BaPdSiGe2 (#107), (001) biaxial strain, ε = +0.75%
functional: DFT (r2SCAN)
(001) out-of-plane strain: -0.600 %

Hf3Ge2 (#127), sheared by +2.25% between the [001] and [110] axes
functional: hybrid DFT (HSE06)
DOS near EF (about ±0.2 eV): 0.483 states/eV per atom
energy difference ΔE with respect to the unstrained lattice: 3.362 meV/atom
σ_shear: 2.536 GPa

aluminum nitride (AlN) (#225), [001] axis strained by +1.5%, remaining dimensions unchanged
functional: WC
calculated Eg^dir: 5.527 eV
observed: AlN (F-43m): smallest direct gap 5.93 eV (film, spectroscopic ellipsometry)

tetragonal calcium tungstate
functional: EV93
energy at which optical absorption first reaches 10 per micrometre: 4.689 eV
reflectance R at λ = 589 nm: 13.33 %
real part of the complex refractive index at 589 nm: 2.150
absorption index k at 589 nm: 0.000
real part of the complex refractive index at 193 nm: 1.961
absorption index k at 193 nm: 0.710
observed: refractive index 1.94 (at 420 nm)

AgRu (#166)
functional: RPA@r2SCAN
remark: doubtful: it includes the strain energy of another functional's geometry
E − E(P4/mmm): -103.7 meV/atom

C10H2F4O2S (#2), at 4 GPa
functional: HSE06+D3(BJ)
calculated bandgap: 4.19 eV

Cu2HgSiSeTe3 (Cm), +2% biaxial strain in the (100) plane
functional: DFT (PBEsol)
atomic volume: 26.7 Å³ per atom

TiNbCu4Al2 (P4/mmm), -1% biaxial strain in the (001) plane
functional: DFT (PBEsol)
remark: doubtful
energy difference ΔE with respect to the unstrained lattice: 1.363 meV/atom

W2MoS2Se4 (#156)
functional: rev-vdW-DF2
ΔEf: -0.71 eV/atom

C18H10Cl2O2Se2 (#2), at 4 GPa
functional: HSE06+D3
remark: doubtful
direction-averaged hole mass mh (harmonic mean): 3.587 m0

C4H8I4Sn (P-421c), at 6 GPa
functional: CHGNet 0.3.0+D3(BJ) (machine-learned potential)
remark: without LO-TO splitting
highest Γ-point phonon frequency: 3097 cm-1

V4CdO10 (Amm2), -0.75% uniaxial strain along [001]
functional: DFT (PBEsol)
DOS near EF (about ±0.4 eV): 0.245 states/eV per atom
spin polarisation of the electronic states near the Fermi level: 83.01 %
highest spin magnetic moment among all atomic sites: 0.546 Bohr magnetons
energy difference ΔE with respect to the unstrained lattice: 0.137 meV/atom
tension-positive uniaxial stress: -0.366 GPa

Ag4Al3 (I4mm)
functional: mBEEF
remark: doubtful
DOS near EF (about ±0.2 eV): 0.380 states/eV per atom

Sr2AgO2Br (R-3m)
functional: WC
atomic volume: 22.5 Å³ per atom

K2PbCl4 (C2/m), -0.8% biaxial strain in the (001) plane
functional: PET-OMAD-S (machine-learned potential)
atomic volume: 30.4 Å³ per atom

La2Pd4GeSb3 (#115)
functional: DFT-LDA
calculated bandgap: 0.00 eV

AuIn3Bi3 (I4mm)
functional: DFT (PBEsol)
ρ_calc: 10.54 g/cm^3
⟨dNN⟩: 3.191 Å
unit-cell parameter a: 3.368 Å
c-axis lattice parameter: 32.47 Å
mean bond length between the Au site and its 12 nearest neighbours: 3.132 Å

Hf6Sn2As (#189)
functional: PET-OMat-S (machine-learned potential)
bulk modulus: 116 GPa

sulvanite Cu3VS4
functional: revTPSS
calculated Eg^dir: 1.448 eV

YbMn2Pb2 (#139)
functional: DFT (PBEsol)
remark: not the ground state; doubtful
DOS near EF (about ±0.2 eV): 0.810 states/eV per atom
spin polarisation of the electronic states near the Fermi level: -48.57 %

Hf8NiGe3 (P422)
functional: TM
DOS near EF (about ±0.4 eV): 0.799 states/eV per atom

RbCrSe2O8 (#147)
functional: CHGNet 0.3.0 (machine-learned potential)
bulk modulus: 22 GPa

Ag3Pd3InSb (#44), (010) biaxial strain, ε = -2.4%
functional: vdW-DF3-opt2
DOS near EF (about ±0.2 eV): 0.384 states/eV per atom

LaSH (P-6m2), at 12 GPa
functional: hybrid DFT (HSE06)
unit-cell parameter a: 3.855 Å
c-axis lattice parameter: 3.773 Å
ρ_calc: 5.882 g/cm^3
⟨dNN⟩: 2.456 Å
shortest H–neighbor distance in the first coordination shell: 2.226 Å
maximum first-shell H–neighbour separation r_max: 2.226 Å

In2Ga2P3As (#6), (001) biaxial strain, ε = +0.75%
functional: DFT (PBEsol)
energy difference ΔE with respect to the unstrained lattice: 1.090 meV/atom
average in-plane stress (tensile positive): 1.047 GPa

cubic CsPbCl3 (Pm-3m), -1% biaxial strain in the (001) plane
functional: SCAN
atomic volume: 35.4 Å³ per atom
observed: unstrained CsPbCl3 (Pm-3m): volume 35.22 Å³/atom (diffraction)

gamma-lead tetragermanate
functional: HSEsol
calculated bandgap: 5.24 eV

RbLiHgTe2 (I-4m2)
functional: DFT (r2SCAN)
Debye temperature ΘD from the average sound velocity: 138.3 K

Hf2TiVO8 (Pmm2), +0.8% uniaxial strain along [010]
functional: DFT (PBEsol)
magnetic moment per atom: 0.08 μB per atom

Ag2CdGeTe3S (#8), ordering with Cm symmetry, 50% of pairs unlike
functional: DFT (PBEsol)
ΔEf: -0.15 eV/atom

MnCo2Pd (#156)
functional: PET-OMat-S (machine-learned potential)
bulk modulus: 102 GPa

CaPt3Si2 (#191)
functional: SevenNet-l3i5 (machine-learned potential)
atomic volume: 17.3 Å³ per atom